## ordered Ge0.375Si0.625 (space group R3m), -0.8% [0001] uniaxial strain
Tersoff (force field) results
volume: 20.8 Å^3/atom

## zirconium gold germanide (ZrAuGe) (space group P-6m2)
DFT-PBEsol results
volume: 17.9 Å^3/atom

## tungsten iridium oxide (WIrO4) (space group Cmmm)
CHGNet 0.3.0 (machine-learned potential) results
remark: doubtful: it relaxed to a cell whose proportions differ from the given one's by over 8%
volume: 11.6 Å^3/atom

## TiTaMg2 intermetallic (space group P4/mmm)
HISS results
volume: 19.5 Å^3/atom

## V2Cr3 intermetallic (space group I4/mmm), biaxially strained by -1% in the (110) plane
DFT-PBEsol results
volume: 11.6 Å^3/atom

## ordered Ga0.5Al0.5N (space group P4/mmm)
DFT-HSE06 results
volume: 8.8 Å^3/atom

## barium tin sulfide (BaSnS3) (space group C2/m)
vdW-DF-cx results
volume: 25.4 Å^3/atom

## chalcopyrite silver aluminium telluride
PET-OMAD-S (machine-learned potential) results
volume: 30.0 Å^3/atom
experiment: volume 29.31 Å³/atom (diffraction)

## As1 C1 Mo1 Ti1 (space group P63mc)
DFT-HSE06 results
volume: 12.9 Å^3/atom

## ordered GaAs0.25P0.5Sb0.25 (space group I-4)
DFT-PBEsol results
volume: 22.6 Å^3/atom

## titanium platinum phosphide (TiPt5P) (space group P4/mmm)
vdW-DF-C09 results
volume: 15.1 Å^3/atom

## Cu3Au-type ZrPt3, biaxially strained by -0.75% in the (001) plane
DFT-r2SCAN results
volume: 16.1 Å^3/atom
experiment: unstrained ZrPt3 (Pm-3m): volume 15.88 Å³/atom (diffraction)

## MgMnCo2 intermetallic (space group P4/mmm)
TM results
volume: 12.2 Å^3/atom

## VTaCSe2 (space group P3m1)
HSE06+D3(BJ) results
volume: 14.9 Å^3/atom

## LuTiAl6 intermetallic (space group P-6m2)
DFT-PBEsol results
volume: 16.7 Å^3/atom

## cesium cobalt phosphide (CsCo2P2) (space group I4/mmm), +0.8% [001] uniaxial strain
GAM results
volume: 20.5 Å^3/atom

## titanium hafnium germanide (TiHfGe) (space group P4/nmm)
r2SCAN+rVV10 results
volume: 18.1 Å^3/atom

## ZrRhPdAu intermetallic (space group Pmmm), +1.6% [010] uniaxial strain
SOGGA results
volume: 15.8 Å^3/atom

## platinum manganese (space group Pmma)
DFT-PBEsol results
volume: 14.3 Å^3/atom
experiment: MnPt (P4/mmm): volume 13.79 Å³/atom (diffraction)

## cesium cadmium oxide (Cs2CdO2) (space group I4/mmm)
mBEEF results
volume: 30.1 Å^3/atom

## cesium potassium bismuth fluoride (CsK2BiF6) (space group R3)
r2SCAN+rVV10 results
volume: 20.9 Å^3/atom

## HfFeIrZn intermetallic (space group F-43m)
DFT-PBEsol results
volume: 14.3 Å^3/atom

## hafnium zirconium titanium sulfide (HfZrTiS6) (space group P3m1), +0.75% [11-20] uniaxial strain
PET-OMat-S+D3(BJ) (machine-learned potential) results
volume: 20.7 Å^3/atom

## SrCd2As2O8 (space group R-3)
DFT-PBEsol results
volume: 12.7 Å^3/atom

## TaPdIn intermetallic (space group Cmcm)
MACE-MPA-0 (machine-learned potential) results
volume: 17.8 Å^3/atom

## AuPd (space group P-6m2)
DFT-r2SCAN results
volume: 16.2 Å^3/atom

## Al2 As2 Ga2 Se1 Sn1 (space group C2)
DFT-PBEsol results
volume: 24.7 Å^3/atom

## Al1 Cd1 Sb1 Se1 (space group R3m)
PET-OMAD-S (machine-learned potential) results
volume: 28.5 Å^3/atom

## Ag2CuSn (space group P4/mmm)
PET-OMat-S (machine-learned potential) results
volume: 17.9 Å^3/atom

## Hf3TaV2 intermetallic (space group P4mm)
PET-OMat-S (machine-learned potential) results
volume: 18.7 Å^3/atom

## SrIn2 (space group Imma)
DFT-r2SCAN results
volume: 29.9 Å^3/atom

## Zr2IrNi3 intermetallic (space group R-3m)
DFT-PBEsol results
volume: 14.2 Å^3/atom